Calculated properties

Calculations on Zn3AlSe4 (space group P-43m) with r2SCAN yield a mean atomic volume of 23.9 Å³/atom.
Calculations on a (110) slab of Mg6CBi2 (space group Fm-3m) with r2SCAN yield an E_surf of 0.73 J/m2.
Calculations on iron(III) niobate (FeNbO4) (space group P-421m) with HSE06, on the structure from r²SCAN+U, of the electrons alone, at long wavelengths yield a refractive index n of 2.391 and a double refraction of 0.107.
Calculations on MgB2C2 (space group Pbcn) with r2SCAN yield a lattice thermal conductivity along the most conductive direction at 300 K (BTE, r2SCAN) of 49.18 W/(m·K) and a κ_L(isotopically pure)/κ_L(natural) − 1 (r2SCAN, 300 K) of 15.7 %.
Calculations on Rh3Zn2Al (space group Cmmm) with r2SCAN yield a ΔE_f of -0.73 eV per atom.
With r²SCAN+U, we obtain for NiSn(BO3)2 (space group R-3) a bulk modulus B_0 of 176 GPa.
With Boltzmann equation in the hybrid HSE06, we obtain for MgZrSb2O8 (space group Immm) (temperature: 300, grain: 20) an average lattice thermal conductivity at 300 K from the Boltzmann transport equation (HSE06) of 21.70 W/(m·K), a min. principal κ_L (300 K, BTE, HSE06) of 14.93 W/(m·K), an anisotropy factor κ_lat(max)/κ_lat(min) at T = 300 K from the BTE with the HSE06 hybrid functional of 1.78, a mean ratio of phonon linewidth to phonon frequency at 300 K from the Boltzmann equation with HSE06 force constants of 1.10 %, a coherence fraction κ_C/κ_L at 300 K (HSE06, BTE) of 1.51 % and an average lattice thermal conductivity at 300 K for a grain size of 20 nm (HSE06) of 6.6 W/(m·K).
With the Boltzmann equation for a metal (r²SCAN, scaled by Ziman's formula, with PBEsol's spin-orbit correction), we obtain for AlB2-type HfB2 (space group P6/mmm) (spin-orbit: if heavy) an electrical resistivity due to phonon scattering at 77 K in the Ziman approximation, using r2SCAN with any correction for spin-orbit interaction of 0.45 uOhm cm.
With PBEsol, we obtain for a (100) slab of ZrNb2W (space group Fm-3m) an E_surf of 2.52 J/m2.
Calculations on V2Zn (space group Fmmm) with r2SCAN yield a net spin moment of 0.00 μB per atom.
When Mg2Si (Fm-3m) is measured, the formation enthalpy is -67 kJ/mol, or -0.23 eV/atom. Calculations on magnesium silicide (Mg2Si) (space group R-3) with r2SCAN yield a ΔE_f of 0.01 eV per atom.
With r2SCAN, we obtain for MgBeS2 (space group P41212) a density ρ of 2.15 g/cm³, an energy above the convex hull of competing phases of 90 meV/atom and a cohesion energy of 4.21 eV per atom.
Calculations on Ru2B (space group Pnnm) with HSE06 yield a mean atomic volume of 11.6 Å³/atom.
Measurements on GeS (Pnma) find a band gap of 1.8 eV (300 K). With HSE06, we obtain for germanium monosulfide (GeS) (space group R-3m) a calculated bandgap energy of 0.40 eV.
With r²SCAN, Reuss's bound at 300 K, we obtain for PdAg (space group P63/mmc) a r2SCAN-calculated K_Reuss at 300 K of 131.3 GPa.
With r²SCAN, with independent particles, we obtain for HfIr3B (space group Pm-3m) an imaginary part of the film's refractive index at 365 nm of 3.04 and a 365 nm refractive index (RI) of the film of 4.45.
Calculations on the (010) surface of Tl2Sn2S3 (space group C2/c) with r²SCAN+rVV10 yield an E_surf of 0.32 J/m2.
With PBEsol, we obtain for the (010) surface of Li2Zn2InGa5As8 (space group Pmm2) an E_surf of 0.64 J/m2.
Calculations on KLuMg6S8 (space group P-3m1) with r2SCAN yield a density ρ of 2.75 g/cm³, an energy above the convex hull of competing phases of 32 meV/atom and a cohesion energy of 4.19 eV per atom.
Calculations on MgBeC (space group R3m) with vdW-DF3-opt2 yield a net spin moment of 0.00 μB per atom.
With r²SCAN+rVV10, we obtain for CdTe4 (space group P42/m) a ΔE_f of -0.02 eV per atom.
With r2SCAN, we obtain for CoPt2 (space group P-3m1) a modulus of rigidity of 92 GPa and a modulus of elasticity of 244 GPa.
Calculations on ReGaGe (space group I4mm) with r²SCAN+rVV10 yield a ΔE_f of -0.07 eV per atom.
With vdW-DF3-opt2, we obtain for KIn2As2 (space group R-3m) a density ρ of 4.64 g/cm³, an energy above the convex hull of competing phases of 44 meV/atom and a total density of states (TDOS) at E_F of 0.28 per eV per atom.
With r²SCAN+rVV10, we obtain for ZnIn3SnN5 (space group P21) a ΔE_f of -0.14 eV per atom.
With r²SCAN, of the electrons alone, at long wavelengths, we obtain for Ge2As2S7 (space group Fdd2) a refractive index n of 1.900 and a double refraction of 0.312.
Calculations on TlSbPo2 (space group P63/mmc) with r²SCAN+rVV10 yield a ΔE_f of -0.12 eV per atom.
Calculations on ScNb3O6 (space group P6322) with r²SCANh yield a ΔE_f of -2.97 eV per atom.
Calculations on CdIn (space group P4/mmm) with r²SCAN+rVV10 yield a modulus of rigidity of 4 GPa and a modulus of elasticity of 13 GPa.
Calculations on Ge4S5 (space group C2/m) with r²SCAN+rVV10 yield a mean atomic volume of 19.6 Å³/atom.
Calculations on Ti3Ta3N7 (space group P1) with PBEsol yield a bulk modulus B_0 of 288 GPa.
Calculations on Ag2HgSiTe4 (space group Pc) with r2SCAN yield a net spin moment of 0.00 μB per atom.